In₂CdGeN₄ [I4̄2m], temperature: 300, grain: 20
functional: r2SCAN+rVV10
c-axis κ_lat at 300 K from first-principles Boltzmann transport (r²SCAN): 34.60 W/m·K

RbSrAsO3 [P213], temperature: 300
functional: r2SCAN meta-GGA
c-axis κ_lat at 300 K from first-principles Boltzmann transport (r²SCAN): 0.78 W/m·K

GaKSb₄ [Pnma], temperature: 300
functional: r2SCAN+rVV10
c-axis κ_lat at 300 K from first-principles Boltzmann transport (r²SCAN): 0.69 W/m·K

RaPo [Fm3̄m], temperature: 300
functional: r2SCAN+rVV10
c-axis κ_lat at 300 K from first-principles Boltzmann transport (r²SCAN): 5.97 W/m·K

Mg₄YKS₆ [R3̄m], temperature: 300
functional: r2SCAN meta-GGA
c-axis κ_lat at 300 K from first-principles Boltzmann transport (r²SCAN): 3.25 W/m·K

Ge₇SiO₁₆ [Cmmm], temperature: 300
functional: r2SCAN meta-GGA
c-axis κ_lat at 300 K from first-principles Boltzmann transport (r²SCAN): 50.96 W/m·K

CuBO2 [I-4m2], temperature: 300, grain: 20
functional: r2SCAN meta-GGA
c-axis κ_lat at 300 K from first-principles Boltzmann transport (r²SCAN): 59.26 W/m·K

KCaVO4 [P21/c], temperature: 300
functional: r2SCAN meta-GGA
c-axis κ_lat at 300 K from first-principles Boltzmann transport (r²SCAN): 0.84 W/m·K

Na2O [Fm-3m], temperature: 300
functional: r2SCAN meta-GGA
c-axis κ_lat at 300 K from first-principles Boltzmann transport (r²SCAN): 9.94 W/m·K

rhombohedral MoS₂, temperature: 300
functional: r2SCAN+rVV10
c-axis κ_lat at 300 K from first-principles Boltzmann transport (r²SCAN): 3.23 W/m·K
Δκ_L/κ_L from natural to isotopically pure composition (r2SCAN+vdW, 300 K): 18.2 %
experimental value: MoS2 (P63/mmc): thermal conductivity = 4.75 W/(m K) (along c, 295 K, time-domain thermoreflectance)

Al₄ZnP₄S [R3m], temperature: 300, grain: 20
functional: r2SCAN meta-GGA
c-axis κ_lat at 300 K from first-principles Boltzmann transport (r²SCAN): 13.14 W/m·K

GaZn₂CuSe₄ [I4̄], temperature: 300
functional: r2SCAN meta-GGA
c-axis κ_lat at 300 K from first-principles Boltzmann transport (r²SCAN): 9.13 W/m·K

In₇As₅S₃ [R3m], temperature: 300, grain: 50
functional: r2SCAN meta-GGA
c-axis κ_lat at 300 K from first-principles Boltzmann transport (r²SCAN): 9.28 W/m·K

Mo₂VKSe₆ [P6̄2m], temperature: 300
functional: r2SCAN meta-GGA
c-axis κ_lat at 300 K from first-principles Boltzmann transport (r²SCAN): 0.58 W/m·K

wurtzite BeTe, temperature: 300
functional: r2SCAN meta-GGA
c-axis κ_lat at 300 K from first-principles Boltzmann transport (r²SCAN): 58.18 W/m·K

Al₂GeSe [P4̄m2], temperature: 300, grain: 20
functional: r2SCAN+rVV10
c-axis κ_lat at 300 K from first-principles Boltzmann transport (r²SCAN): 23.09 W/m·K